Benchmark for Cs2CoSiO4 (Cmc21)

Volume. Experiment gives 18.46 Å³/atom (diffraction). Calculations give 19.33 Å³/atom with DFT-PBE, 19.43 Å³/atom with PBE+U, 18.57 Å³/atom with r²SCAN+U and 18.91 Å³/atom with hybrid DFT (HSE06).